Computed values

[PBE+D3(BJ)] TiMoTe4 in No. 11: shortest distance from Te to its first shell of neighbours = 2.687 Å, longest distance from Te to its first shell of neighbours = 2.815 Å
[r²SCAN] Pu2C3-type Y2C3, +0.75% biaxial strain in the (001) plane: density = 5.013 g/cm³, mean distance to the nearest neighbour = 1.798 Å, shortest distance from C to its first shell of neighbours = 1.330 Å, longest distance from C to its first shell of neighbours = 1.334 Å, strain normal to the (001) plane = -0.351 % [measured: Y2C3 (Pu2C3 type, I-43d): density 5.09 g/cm³ (X-ray density; prepared at 70 kbar, 1300 C, X-ray diffraction)]
[PBE+D3(BJ)] ordered WSe1.5Te0.5 in No. 164, P-3m1 order with 6% unlike pairs: energy relative to the P3m1 order with 6% unlike pairs = 1.147 meV/atom
[r²SCAN] PbC in No. 194: density of states within about 0.2 eV of the Fermi level = 0.427 states/eV per atom, mean Fermi velocity = 7.464 10⁵ m/s
[HSE06@PBE] CdZn3S3Se in Pm, +1.5% biaxial strain in the (001) plane: calculated smallest direct gap = 2.619 eV
[PBE] ordered ScIn0.5Ga0.5O3 in No. 146, +1.5% biaxial strain in the (0001) plane, other dimensions held: energy relative to the unstrained cell = 6.622 meV/atom, mean in-plane stress, positive in tension = 6.107 GPa
[PBEsol] Hf2N in No. 136, +2.25% biaxial strain in the (001) plane, other dimensions held: density of states within about 0.2 eV of the Fermi level = 0.424 states/eV per atom, mean in-plane stress, positive in tension = 10.01 GPa
[LDA] ordered ZnSn0.5Si0.5O3 in No. 146, +3% biaxial strain in the (11-20) plane: volume = 10.0 Å³/atom
[LDA] Ru3AgS3 in P63/m: density of states within about 0.4 eV of the Fermi level = 0.766 states/eV per atom
[r²SCAN] Ga3P2As in I-4m2: elastic Debye temperature = 401.6 K
[PBE+D3(BJ)] Laves phase KBi2, +2.4% biaxial strain in the (001) plane: calculated band gap = 0.00 eV [measured: unstrained KBi2 (Fd-3m): band gap 0 eV (a metal, no gap)]
[PBEsol] In2AlSb3 in Imm2, on the lattice of Ga2AlSb3: mean distance to the nearest neighbour = 2.608 Å, mean distance from the In site to its 4 nearest neighbours = 2.703 Å
[LDA] CaNiGeH in No. 129, -0.5% biaxial strain in the (100) plane: calculated band gap = 0.00 eV
[PBEsol] AlTaO4 in No. 12: density = 6.376 g/cm³, mean distance to the nearest neighbour = 1.868 Å, lattice constant a = 12.17 Å, lattice constant b = 3.785 Å, lattice constant c = 6.459 Å, β of the conventional cell = 107.7 ° [measured: a = 12.135, b = 3.776, c = 6.449 Å (database entry for the structure in Z. Anorg. Allg. Chem. 596, on the paper's own axes); AlTaO4 (alumotantite, Pbcn): density 7.47 g/cm³]
[PBEsol] C15 ZrFe2 in No. 227: lattice constant a = 6.918 Å, density = 8.141 g/cm³, mean distance to the nearest neighbour = 2.587 Å [measured: a = 7.074 Å (C15 Laves, polycrystal, X-ray diffraction), density 7.7 g/cm³]
[GW (G₀W₀@PBE)] ordered In0.5Ga0.5Se in No. 187: calculated band gap = 1.23 eV
[LDA] Al2AsBi in No. 160: lowest optical phonon at the zone centre (negative if imaginary) = 47.03 cm⁻¹
[vdW-DF-cx] ordered Ge0.25Sn0.75O, 2D form (remark: doubtful): electron affinity = 2.59 eV
[PET-OMat-S (machine-learned potential)] Ge2SbGaTe5 in No. 156 (remark: doubtful: it includes the strain energy of another functional's geometry): formation energy = -0.12 eV/atom
[PBE] ordered Ge0.75Si0.25O2 in No. 47: calculated band gap = 1.86 eV
[PBEsol] Cs2LiIrC6N6 in No. 225, +1.2% biaxial strain in the (001) plane: volume = 19.4 Å³/atom [measured: unstrained Cs2LiIrC6N6 (Fm-3m): volume 19.25 Å³/atom (diffraction)]
[PBE+D3(BJ)] ordered AlAs0.5P0.5 in No. 115: mean electronic relative permittivity = 8.831
[PBEsol+SOC] ordered WS1.5Se0.5, 2D form (remark: doubtful): ionization potential = 5.15 eV
[PBE] LiAuCl2 in No. 156: volume = 23.6 Å³/atom
[PBEsol] ordered Cd0.5Zn0.5W2O5 in No. 38: density of states within about 0.4 eV of the Fermi level = 0.296 states/eV per atom
[GFN1-xTB (tight binding)] BP in No. 194, -1% uniaxial strain along [1-100]: energy relative to the unstrained cell = 1.760 meV/atom, uniaxial stress, positive in tension = -3.595 GPa
[HSE06@PBE] SnHfO4 in No. 65: calculated band gap = 3.92 eV
[GLLB-SC] ordered W0.5Mo0.5Se0.75S0.25Te, 2D form: calculated band gap = 1.81 eV
[PBEsol] SnPtSe2S2, 2D form, +3% biaxial strain in its plane: lowest optical phonon at the zone centre (negative if imaginary) = 85.39 cm⁻¹
[PET-MAD-S 1.6 (machine-learned potential)] ordered Cd0.5Hg0.5Se in No. 160: energy relative to the P3m1 structure = -0.60 meV/atom
[MACE-MPA-0 (machine-learned potential)] CaCu5-type YCo5, -0.5% biaxial strain in the (10-10) plane: volume = 13.8 Å³/atom [measured: unstrained YCo5 (P6/mmm): volume 14.06 Å³/atom (diffraction)]
[optB88-vdW] Ni2CoSn in No. 225: volume = 13.4 Å³/atom